When a zinc atom occupying an indium lattice site (Zn_{In}) in Fe7 In1 N2 (Fm-3m) (1 in 4) is calculated with r2SCAN (remark: doubtful), the net spin moment of the cell is 70.6 μB.
We ran r2SCAN on a neutral Ga vacancy in YbGa2Al2 (I4/mmm) (25-atom cell, from the pure elements) (remark: doubtful) and found that its defect formation energy is 0.78 eV.
We ran r2SCAN+SOC on Al1 Ca2 Ni4 Si3 (C222) and found that its density of states within about 0.4 eV of the Fermi level is 0.602 states/eV per atom.
When S1 Sb1 Sc2(001) surface (Pnma) (6.5 Å film) is calculated with SCAN+rVV10, the density of states within about 0.2 eV of the Fermi level is 1.248 states/eV per atom.
When Cu substituting for Zn in MgAgZn2Se4 (I-42m) (1 in 8) is calculated with optB88-vdW, the density of states within about 0.4 eV of the Fermi level is 0.539 states/eV per atom.
We ran HISS on Ba2 Ir2 O1 S3 (Pm) (remark: doubtful: it includes the strain energy of another functional's geometry) and found that its energy of mixing from BaIrO2 and BaIrS2 in the Cmcm structure is 77.02 meV/atom.
When Cu3 La2 Pt1 Y2 (Pmm2) is calculated with MACE-MPA-0 (machine-learned potential), the bulk modulus is 59 GPa.
When a cadmium atom occupying a bismuth lattice site (Cd_{Bi}) (site 2 of 2) in Bi2 La1 O6 Sc1 (R3) (1 in 6) is calculated with N12-SX, the calculated widest gap near the Fermi level is 2.452 eV, the calculated gap between filled and empty levels is 0.940 eV, the net spin moment of the cell is 1 μB and the largest spin moment on one atom is 0.179 μB.
When the neutral tungsten vacancy (V_{W}) (next to 3 S and 3 Te) in S1 Se1 Te2 W2 (P3m1) (24-atom cell, from the pure elements) is calculated with r2SCAN+rVV10, the defect formation energy is 3.16 eV.
We ran PBEsol on Au1 Fe2 Ga4 Pt1 Rh8 (I4/mmm) and found that its energy of mixing from FeRh4AuGa2 and FeRh4PtGa2 in the P4/mmm structure is 1.966 meV/atom, its Poisson's ratio (Hill average) is 0.353, its longitudinal speed of sound in a polycrystal is 5.149 km/s, its transverse speed of sound in a polycrystal is 2.456 km/s and its elastic Debye temperature is 343.7 K.
When Cd1 Hg1 S2(11-20) surface (R3m) (4.1 Å film) is calculated with PBEsol, the ionization potential is 5.73 eV.
When As1 Nb1 P1 Ta1 (Pc) is calculated with r2SCAN, the lattice constant a is 4.795 Å, the lattice constant b is 9.589 Å and the lattice constant c is 6.273 Å.
When a sheet of SbGaSe2Te is calculated with HSE06, the calculated widest gap near the Fermi level is 1.177 eV and the calculated gap between filled and empty levels is 1.177 eV.
We ran PET-OMat-S (machine-learned potential) on Ag5 La2 Li1 Y4 (I4/mmm) and found that its bulk modulus is 51 GPa.
We ran PBEsol on Br2 Cl1 In1 Sr1(010) surface (P21/m) (14.1 Å film) and found that its electron affinity is 2.50 eV.
We ran r2SCAN+rVV10 on Mo1 Nb2 Ni1(110) surface (P4/mmm) (4.5 Å film) and found that its surface energy is 2.54 J/m².
When the neutral hafnium vacancy (V_{Hf}) in Hf1 N3 Zr5 (Cmmm) (36-atom cell) is calculated with LDA, the density of states within about 0.4 eV of the Fermi level is 0.593 states/eV per atom.
We ran HISS on Ba1 F6 V1(11-20) surface (R-3m) (3.7 Å film) and found that its net moment is 0.12 μB per atom.
When the (010) surface of Ca2MnBiO6 (C2/m) (5.6 Å film) is calculated with r2SCAN+rVV10 (remark: not the ground state), the electron affinity is 4.60 eV.
We ran AM05 on As1 La1 N1 Zn1(11-20) surface (R3m) (4.0 Å film) and found that its work function is 3.66 eV.
When the neutral rhodium vacancy (V_{Rh}) in Ir3 Rh3 Ti2 (P-6m2) (24-atom cell) is calculated with r2SCAN, the mean outward shift of the defect site's first shell of neighbours is -0.019 Å and the largest shift of a host atom is 0.050 Å.
When Rh substituting for Si in Nb3Si2 (P4/mbm) (1 in 12) is calculated with HSE06, the substitution energy is 0.46 eV.
We ran PBEsol on B20 PtAl and found that its lattice constant a is 4.868 Å. Experimentally, it has a = 4.864 Å (cubic chiral B20 (FeSi type), 300 K, powder XRD).
We ran MACE-MPA-0 (machine-learned potential) on the (101) surface of La2Y4Sn3O2 (I4/mmm) (9.1 Å film) and found that its surface energy is 0.79 J/m².